First-principles data

DFT (PBEsol) predicts that AsGaAl2N4 (space group P-42m) has a volume of 11.8 Å³/atom. When CuAlO2 (R-3m) is measured, the volume is 10.04 Å³/atom (diffraction). DFT (PBE) gives CuAlO2 (space group R-3m) a volume of 9.6 Å³/atom. DFT (LDA) predicts that ordered InP0.5As0.5 (space group P-4m2) (-1% isotropic strain within the (001) plane) (remark: doubtful: the gap is so narrow that the bands may be crossed or inverted) has a theoretical band gap of 0.09 eV. DFT (PBEsol) predicts that LiBiCl6 (space group R-3) (+2% uniaxial strain along [0001], other dimensions held) has an energy relative to the unstrained cell of 0.299 meV/atom and a uniaxial stress, positive in tension of 0.687 GPa. rev-vdW-DF2 predicts that SnCd2SeTe2 (space group P3m1) has a volume of 27.7 Å³/atom. PET-OMat-S (machine-learned potential) predicts that CaVCl5 (space group C2/c) has a formation energy of -1.85 eV/atom. DFT (PBE) predicts that W4N3 (space group I4/mmm) (pressurized to 4 GPa) has a volume of 11.1 Å³/atom. PBE0 predicts that ordered Hf0.5Ti0.5O2 (space group P-4m2) (at the lattice parameters of HfZrO4) has a theoretical smallest direct gap of 4.486 eV. DFT (PBEsol) predicts that Cs2TlNiF6 (space group Fm-3m) has a density of states within about 0.2 eV of the Fermi level of 0.258 states/eV per atom, a spin polarisation near the Fermi level of 82.21 % and a largest spin moment on one atom of 0.965 μB. Experiment gives Sb (R-3m) a volume of 29.96 Å³/atom (4 K, diffraction). DFT (PBE) gives rhombohedral Sb a volume of 32.4 Å³/atom. WC gives ScInO3 (space group R32) (+1.6% uniaxial strain along [11-20]) a theoretical smallest direct gap of 2.976 eV. RPBE predicts that ordered Hf0.25Zr0.75O2 (space group P-4m2) (remark: doubtful: it includes the strain energy of another functional's geometry) has a formation energy of -3.22 eV/atom. DFT (PBE) gives SrBiFeMnO6 (space group R3) (-3% uniaxial strain along [0001]) a lattice constant a of 5.598 Å, a lattice constant c of 13.11 Å, a density of 7.048 g/cm³, a mean distance to the nearest neighbour of 2.045 Å, a shortest distance from Mn to its first shell of neighbours of 1.917 Å and a longest distance from Mn to its first shell of neighbours of 1.960 Å. DFT (r2SCAN) predicts that InAlO3 (space group R3c) (at the lattice parameters of InGaO3) has a lowest optical phonon at the zone centre (negative if imaginary) of 140.9 cm⁻¹. DFT (PBE) predicts that CdHgSSe (space group P3m1) has a lattice constant a of 4.312 Å, a lattice constant c of 7.055 Å, a density of 6.199 g/cm³ and a mean distance to the nearest neighbour of 2.620 Å. Experimentally, Ti2O3 (R-3c) has an electronic permittivity of 31.2 (in the basal plane, IR reflectance oscillator fit). DFT (PBE) predicts that Ti2O3 (space group R-3m) (remark: doubtful) has a mean electronic relative permittivity of 4.123. In experiments on CaTiO3 (orthorhombic perovskite, Pnma), the smallest direct gap is 3.5 eV (Gamma-Gamma, approximate). GW (G0W0 from LDA) predicts that CaTiO3 (space group P4mm) has a theoretical smallest direct gap of 4.932 eV. DFT (r2SCAN) gives Ba2PbSn3O9 (space group P4/mmm) (+3% uniaxial strain along [100], other dimensions held) an electron effective mass of 0.22 m_e. DFT (PBE) predicts that B2NP (space group R3m) (-0.75% isotropic strain within the (0001) plane) has a strain normal to the (0001) plane of 0.180 %. DFT (PBE) gives MgCo6Ge3Si3 (space group P-6m2) a lattice constant a of 5.001 Å, a lattice constant c of 7.550 Å, a density of 6.907 g/cm³, a mean distance to the nearest neighbour of 2.385 Å, a shortest distance from Mg to its first shell of neighbours of 2.549 Å and a longest distance from Mg to its first shell of neighbours of 2.549 Å. PET-OMat-S (machine-learned potential) predicts that Pb2MgSeTe2 (space group I4mm) has a formation energy of -0.57 eV/atom. DFT (PBE) gives CdVO2Se (space group P4/mmm) a magnetic moment of 0.16 μB/atom. DFT (PBEsol) gives Au4InSb (space group C2) a formation energy of -0.03 eV/atom. DFT (PBE) gives ordered Hf0.25Ti0.75O2 (space group Cm) (under biaxial strain of -2.25% in the (001) plane, other dimensions fixed) a theoretical smallest direct gap of 2.684 eV.